First-principles data

Task: estimate the r2SCAN result for the point defect Mg$_{\mathrm{Ca}}$ in CaZn (P6$_{3}$/mmc, No. 194) (25% Mg).
Answer: unit-cell edge length a 4.365 angstrom, lattice parameter c 12.62 angstrom, average nearest-neighbor distance at the 6-coordinate dopant site 2.793 angstrom and ΔV$_{atom}$/V$_{atom}$ -9.397 %

Task: estimate the r2SCAN result for VCo$_{2}$Pt (P4/mmm, No. 123) (remark: doubtful).
Answer: unit-cell edge length a 3.684 angstrom and lattice parameter c 3.658 angstrom

Task: estimate the r2SCAN result for Sb substituting for Si in Y2PtSi3 (P6/mmm) (1 in 12).
Answer: N(E) within ~0.4 eV of E$_{F}$ 0.303 states/eV per atom

Q: What does PET-OMat-S (machine-learned potential) give for neutral antisite vanadium on the tantalum sublattice (site 1 of 2) in VTa$_{2}$NbC$_{4}$ (I-4m2, No. 119) (32-atom cell, from the pure elements)?
A: The formation enthalpy is 0.45 eV.

Q: What does r2SCAN give for Si$_{2}$C (disilicon carbide) (I-4m2, No. 119)?
A: The atomic volume is 13.0 A^3/atom.

Task: estimate the PBEsol result for Pd$_{5}$Ni (P4/mmm, No. 123).
Answer: N(E) within ~0.2 eV of E$_{F}$ 1.749 states/eV per atom, spin polarization P close to the Fermi level -37.93 % and maximum local spin moment 0.915 μ_B

Task: estimate the r²SCAN+D3(BJ) result for Pt2SeSO8 (Amm2).
Answer: energy of mixing ΔE$_{mix}$ (reference states: PtSeO$_{4}$ and PtSO$_{4}$, both in space group Cmcm) 2.638 meV/atom

Task: estimate the r2SCAN result for the Ni$_{2}$AlP(010) surface (P2$_{1}$/c, No. 14) (8.2 Å film).
Answer: mean nearest-neighbour (NN) spacing 2.247 angstrom, height difference between the highest and lowest nuclei in the film 7.659 angstrom and minimum nearest-neighbour distance 2.140 angstrom

Task: estimate the PBEsol result for the CoCu$_{3}$Al$_{4}$(110) surface (P4/mmm, No. 123) (6.2 Å film).
Answer: N(E) within ~0.2 eV of E$_{F}$ 0.362 states/eV per atom and maximum local spin moment 0.000 μ_B

Q: What does vdW-DF give for corundum-type V2O3 (R-3c)?
A: The N(E) within ~0.2 eV of E$_{F}$ is 0.787 states/eV per atom, the spin polarization P close to the Fermi level is 95.08 % and the maximum local spin moment is 1.878 μ_B.
As measured, it has an ordered moment of 1.2 μB (for V).

Q: What does PBEsol give for the (001) surface of TaSn (P213) (10.8 Å film)?
A: The electron work function is 4.14 eV.

Task: estimate the AM05 result for the point defect Cr$_{\mathrm{Pd}}$ in B2 PdIn (1 in 16) (remark: doubtful: it includes the strain energy of another functional's geometry).
Answer: energy of substitution 2.21 eV

Q: What does PET-OMAD-S+D3(BJ) (machine-learned potential) give for CdTe (cadmium telluride) (I4/m, No. 87)?
A: The atomic volume is 38.8 A^3/atom.
When CdTe (F-43m) is measured, the volume is 34.01 Å³/atom (diffraction).

Task: estimate the PBEsol result for the point defect Va$_{\mathrm{Ni}}^{0}$ (site 2 of 5) in Ni$_{5}$Cu$_{7}$ (Pmm2, No. 25) (48-atom cell, Ni-rich).
Answer: formation enthalpy 1.32 eV

Q: What does BEEF-vdW give for RaAg$_{2}$SnSe$_{4}$ (I222, No. 23)?
A: The electron effective mass is 0.24 m_e.

Q: What does DD-RSH-CAM give for a neutral Hf-on-Al antisite in HfAuAl (F-43m) (48-atom cell)?
A: The net magnetic moment of the simulation cell (spin only) is 1 μ_B and the maximum local spin moment is 0.459 μ_B.

Task: estimate the LDA result for the Co$_{2}$Cu$_{5}$(100) surface (Immm, No. 71) (4.9 Å film).
Answer: magnetization M 0.46 μ_B/atom

Task: estimate the r²SCAN+D3(BJ)-ATM+SOC result for the point defect Hg$_{\mathrm{Al}}$ (site 2 of 6) in GaAl$_{6}$NP$_{6}$ (Cm, No. 8) (1 in 18) (remark: doubtful).
Answer: energy of substitution 2.64 eV

Q: What does PBEsol give for Nd$_{2}$Ni$_{2}$Al (Immm, No. 71)?
A: The magnetization M is 1.38 μ_B/atom.

Task: estimate the r2SCAN result for MnB4 (Pnnm).
Answer: unit-cell edge length a 4.595 angstrom, b-axis lattice constant 5.333 angstrom, lattice parameter c 2.937 angstrom, ρ$_{calc}$ 4.531 g/cm³, mean nearest-neighbour (NN) spacing 1.768 angstrom and mean Mn–neighbor distance (12 nearest neighbors) 2.146 angstrom
Measurements on MnB4 (monoclinic) find a density of 4.45 g/cm³ (theoretical density).

Task: estimate the r2SCAN result for CoNi$_{2}$Si$_{3}$ (P2$_{1}$/m, No. 11).
Answer: unit-cell edge length a 5.553 angstrom, b-axis lattice constant 3.207 angstrom, lattice parameter c 7.580 angstrom, ρ$_{calc}$ 6.442 g/cm³, mean nearest-neighbour (NN) spacing 2.320 angstrom and cell angle beta (conventional cell) 95.64 °

Task: estimate the r2SCAN result for the (110) surface of Co3CuAl2 (P4mm) (5.9 Å film).
Answer: electron work function 4.61 eV

Q: What does r2SCAN give for the point defect Ru$_{\mathrm{V}}$ in α-copper(II) orthovanadate (P-1, No. 2) (1 in 4) (remark: doubtful)?
A: The net magnetic moment of the simulation cell (spin only) is 3 μ_B and the maximum local spin moment is 0.801 μ_B.

Q: What does r2SCAN give for Fe$_{2}$Co$_{4}$Pd$_{3}$Pt$_{3}$ (Cm, No. 8)?
A: The N(E) within ~0.4 eV of E$_{F}$ is 0.810 states/eV per atom, the spin polarization P close to the Fermi level is -59.32 % and the maximum local spin moment is 3.122 μ_B.

Q: What does r²SCAN+SOC give for the point defect Va$_{\mathrm{Cu}}^{0}$ (site 2 of 2) in SrCu (Pnma, No. 62) (32-atom cell)?
A: The N(E) within ~0.4 eV of E$_{F}$ is 0.555 states/eV per atom.

Task: estimate the r²SCAN+SOC result for the PdAu$_{6}$In$_{2}$(010) surface (C2/m, No. 12) (8.2 Å film) (remark: doubtful: it includes the strain energy of another functional's geometry).
Answer: surface energy γ 1.07 J m-2

Q: What does SevenNet-l3i5 (machine-learned potential) give for Ta6FeAlGa (P-6)?
A: The θ$_{D}$ from elastic constants is 238.1 K.

Task: estimate the PBEsol result for Y substituting for In in InN (F-43m) (1 in 16).
Answer: energy of substitution -2.94 eV

Task: estimate the OFR2 result for a neutral Mo-on-Ti antisite (10-fold site) in Ti3WMo2B4 (Amm2) (30-atom cell).
Answer: N(E) within ~0.4 eV of E$_{F}$ 0.323 states/eV per atom

Task: estimate the HSE06 result for the Ag$_{2}$HgGeS$_{2}$Te$_{2}$(110) surface (Fmm2, No. 42) (15.0 Å film).
Answer: ionization potential 5.38 eV

Q: What does HSE06 give for CaPd$_{2}$Ga$_{3}$ (P6/mmm, No. 191)?
A: The N(E) within ~0.4 eV of E$_{F}$ is 0.355 states/eV per atom.

Q: What does M06-SX give for Ga substituting for Zn in ZnBr2 (P42/nmc) (1 in 8) (remark: doubtful: the run may have ended in a false, metastable or unconverged electronic or spin state)?
A: The calculated largest energy gap near the Fermi level is 2.521 eV, the calculated E$_{gap}$ (HOMO-LUMO) is 0.000 eV, the net magnetic moment of the simulation cell (spin only) is 0.500 μ_B and the maximum local spin moment is 0.178 μ_B.